Computed values

formula  space group  case  observed  theory  remark  result
CsZnP  P-6m2  -0.8% uniaxial strain along [1-100]  -  vdW-DF2  -  calculated E_g^dir 0.522 eV
NiAl7  I4/mmm  -  -  optB86b-vdW  -  volume 15.2 Å³ per atom
TiSnS2Te2  P-3m1  -  -  rev-vdW-DF2  doubtful: it relaxed to a cell whose proportions differ from the given one's by over 8%  density of states within about 0.2 eV of the Fermi energy 0.589 states/eV per atom
YbGa2P2  P-3m1  -  -  DFT-r2SCAN  without LO-TO splitting  maximum zone-center phonon frequency (no LO-TO splitting) 326 1/cm
NiGeO3  R32  R32 order with 88% unlike pairs  -  Hartree-Fock  not the ground state; doubtful: it includes the strain energy of another functional's geometry  E − E(R-3 order, 25% unlike pairs) 120.8 meV per atom
La5ZnPb3  P63/mcm  +1.6% biaxial strain in the (0001) plane  -  PET-OMAD-S (machine-learned potential)  -  strain-induced change in total energy 4.425 meV per atom; average in-plane stress (tensile positive) 1.419 GPa
K2Ge2Se5  P21/c  -  -  DFT-PBEsol  without LO-TO splitting  maximum zone-center phonon frequency (no LO-TO splitting) 318 1/cm
NbMoSi2C4  P3m1  P3m1 order with 10% unlike pairs  -  mBEEF  doubtful: it includes the strain energy of another functional's geometry  formation energy 0.10 eV atom⁻¹
Pd2AgSn  P4/mmm  -  -  MACE-MPA-0 (machine-learned potential)  without LO-TO splitting  maximum zone-center phonon frequency (no LO-TO splitting) 160 1/cm
C20H12N4S4  C2/c  -  volume = 11.37 Å³/atom (293 K, diffraction)  r²SCAN+D3(BJ)  -  volume 10.9 Å³ per atom
HgIn4Sb4Se  R3m  -  -  PET-OMat-S (machine-learned potential)  -  volume 35.6 Å³ per atom
L12 NbRu3  -  -2.4% uniaxial strain along [110]  unstrained NbRu3 (phase not stated): band gap = 0 eV (a metal, no gap)  PBEsol+DMFT  -  calculated E_gap 0.00 eV